Calculated properties

According to r2SCAN+D3(BJ), stannite Cu$_2$CdGeSe$_4$ (-1.2% biaxial strain in the (001) plane) has a calculated electronic band gap of 0.18 eV. When unstrained Cu2CdGeSe4 (I-42m) is measured, the band gap is 1.14 eV (powder, external quantum efficiency edge).
At the PBE level, YRe$_2$SiC [Cmcm, #63] (-1% biaxial strain in the (001) plane) shows a calculated electronic band gap of 0.00 eV.
At the PBE level, paraelectric LiTaO$_3$ shows a calculated electronic band gap of 3.33 eV. In the lab, LiTaO3 (R3c) shows a band gap of 4.7 eV.
According to PBE0, GeSi$_3$ [R3m, #160] (-1.2% biaxial strain in the (0001) plane) has a calculated electronic band gap of 1.64 eV.
At the r2SCAN level, Pb$_2$ZrSnO$_6$ [Cm, #8] shows a calculated electronic band gap of 3.06 eV.
According to rev-vdW-DF2, Pt$_3$PdGe$_2$Si$_2$ [Pm, #6] (-0.8% uniaxial strain along [100]) has a calculated electronic band gap of 0.00 eV.
At the HSEsol level, LaF3 [Pm-3m] shows a calculated electronic band gap of 8.81 eV. In the lab, LaF3 (P-3c1) shows a band gap of 9.7 eV.
According to revPBE, Cu$_2$CdSiTe$_4$ [I-42m, #121] (at 4 GPa) has a calculated electronic band gap of 0.59 eV.
According to HSE06@PBE, Sn$_3$N$_4$ [P31c, #159] has a calculated electronic band gap of 1.44 eV. When Sn3N4 (Fd-3m) is measured, the band gap is 1.6 eV (powder, soft X-ray absorption and emission spectroscopy).
At the optB88-vdW level, CsAu$_2$I$_3$ [Cmcm, #63] shows a calculated electronic band gap of 1.41 eV.
At the PBE level, an ultrathin sheet of NbW$_3$S$_8$ (-2.4% uniaxial strain along a shortest lattice vector) shows a calculated electronic band gap of 0.00 eV.
According to PBE0@PBE, KPd$_2$O$_3$ [R-3m, #166] (+1% biaxial strain in the (0001) plane) has a calculated electronic band gap of 2.42 eV.